| Crystal | Symmetry | System | Method | Remark | Result | measured |
|---|---|---|---|---|---|---|
| hexagonal tungsten carbide | P-6m2 | +1.5% equibiaxial strain in (11-20) | MS-PBEl | - | average DOS within approximately ±0.2 eV of the Fermi level 0.135 states/eV per atom; strain-induced change in total energy 12.79 meV/atom; average in-plane normal stress (+ tensile, − compressive) 13.12 GPa | - |
| monoclinic AsSbSeTe2 | C2 | - | SevenNet-l3i5 (machine-learned potential) | doubtful: it relaxed to a cell whose proportions differ from the given one's by over 8% | wavenumber of the lowest-lying optical phonon at the Brillouin zone centre (negative if imaginary) 25.28 cm-1 | - |
| trigonal W2MoSe4Te2 | P3m1 | +0.75% equibiaxial strain in (0001) | rev-vdW-DF2 | doubtful | effective mass of electrons 0.47 mₑ | - |
| orthorhombic Mg2PN3 | Cmce | - | DD-PBE0 | - | calculated direct band gap 5.000 eV; median of the optical transition energies 10.63 eV | - |
| monoclinic MnC2N2S2 | C2/m | collinear up-up-down state | rev-vdW-DF2 | - | largest atomic spin magnetic moment 4.230 μ_B; energy relative to the ferromagnetically initialized state -78.96 meV per Mn atom | MnC2N2S2 (C2/m): ordered moment = 4.02 μB (for Mn, 1.5 K, neutron powder diffraction) |
| CsCl-type VRu | - | at a pressure of 16 GPa | DFT (LDA) | - | average DOS within approximately ±0.2 eV of the Fermi level 1.514 states/eV per atom; mean magnitude of the group velocity on the Fermi surface 3.305 10⁵ m/s | - |
| VNbWRu3 | P4mm | - | DFT (LDA) | - | average DOS within approximately ±0.2 eV of the Fermi level 0.978 states/eV per atom | - |
| ZrVSi | P-62m | - | SevenNet-l3i5 (machine-learned potential) | doubtful: it relaxed to a cell whose proportions differ from the given one's by over 8% | formation energy from the elements -0.66 eV per atom | - |
| Pd7Al3 | C2/m | - | optB88-vdW | - | average DOS within approximately ±0.2 eV of the Fermi level 0.298 states/eV per atom | - |
| rhombohedral selenium | R-3m | at a pressure of 8 GPa | DFT (LDA) | - | volume 19.8 Å3/atom | Se (P21/c) at ambient pressure: volume = 30.28 Å³/atom (diffraction) |
| orthorhombic Ti3B2O | Immm | - | DFT-PBEsol | - | volume 10.5 Å3/atom | - |
| Mo6CoMn2Ni3 | P4mm | - | DFT-PBEsol | - | ρ 9.856 g/cm^3; average nearest-neighbour interatomic distance 2.600 Å; a-axis lattice constant 2.604 Å; lattice constant c 22.88 Å; average distance from the Mo site to its 12 nearest neighbors 2.635 Å | - |
| triclinic C10H14FeN4O12 | P-1 | at a pressure of 8 GPa | rVV10 | - | wavenumber of the lowest-lying optical phonon at the Brillouin zone centre (negative if imaginary) 75.04 cm-1 | - |
| hexagonal SrPtNi4 | P-6m2 | - | SevenNet-l3i5 (machine-learned potential) | - | elastic modulus C44 67.03 GPa; ν_VRH 0.310; polycrystalline longitudinal sound velocity 4.677 km s⁻¹; polycrystalline shear wave velocity 2.456 km s⁻¹; elastic-constant Debye temperature TD 326.2 K | - |
| HfTaO4 | P4/nmm | at 5 GPa | GAM | doubtful: the average over energy may be far from the value at the Fermi level itself, and can even change the other way | average DOS within approximately ±0.4 eV of the Fermi level 0.688 states/eV per atom | - |
| tetragonal Hf2OsIn | P4/mmm | fixed Hf2FeIn cell | HSE12 | - | calculated band gap Eg 0.00 eV | - |